1. TlLiNa₂Cl₆ [No. 225]: HSE06 calculated VBM–CBM gap 2.98 eV
2. LaAlGe [P6/mmm], on the lattice of LaGaGe: HSE06 calculated VBM–CBM gap 0.00 eV [experiment: unstrained LaAlGe (body-centred tetragonal, LaPtSi type, I41md): band gap 0 eV (metallic, no gap)]
3. AuRb₂Cs₂I₃ [No. 65]: HSE06 calculated VBM–CBM gap 3.88 eV
4. La₂NCl [No. 166]: HSE06 calculated VBM–CBM gap 0.00 eV
5. AlPt₅Si [No. 123]: HSE06 calculated VBM–CBM gap 0.00 eV
6. SrAs₂Se₂S₂ [No. 1]: r2SCAN calculated VBM–CBM gap 1.44 eV
7. Rh₃TaTi₂ [No. 123]: HSEsol calculated VBM–CBM gap 0.00 eV
8. cinnabar (HgS) [No. 154], shear strain of +1.5% between the [0001] and [1-100] directions: r2SCAN calculated VBM–CBM gap 1.88 eV [experiment: unstrained HgS (P3121): band gap 2.1 eV (red form)]
9. CdPbAs2 [P-4m2]: r2SCAN calculated VBM–CBM gap 0.00 eV
10. MoN₂ [No. 227]: sX-LDA calculated VBM–CBM gap 0.48 eV
11. moissanite-6H (SiC), external pressure of 5 GPa: optB88-vdW calculated VBM–CBM gap 2.17 eV [experiment: SiC (6H, P63mc) at ambient pressure: band gap 3.0 eV (300 K)]
12. Mn₃Mg₃Se₄Te₂ [No. 156]: PBEsol (remark: not the ground state) calculated VBM–CBM gap 0.00 eV
13. ordered SrSe₀.₅Te₀.₅ [No. 123]: LDA calculated VBM–CBM gap 1.82 eV
14. ordered Mg₀.₅Cd₀.₅S₀.₅Te₀.₅ [No. 156]: HSE06 calculated VBM–CBM gap 1.56 eV
15. AgCuZrMg [No. 216], in the MgZrAuAg lattice: HISS+SOC calculated VBM–CBM gap 0.00 eV
16. rocksalt PbSe, -1% (110) biaxial strain: vdW-DF-cx calculated VBM–CBM gap 0.34 eV [experiment: unstrained PbSe (NaCl type, Fm-3m): band gap 0.26 eV (at L)]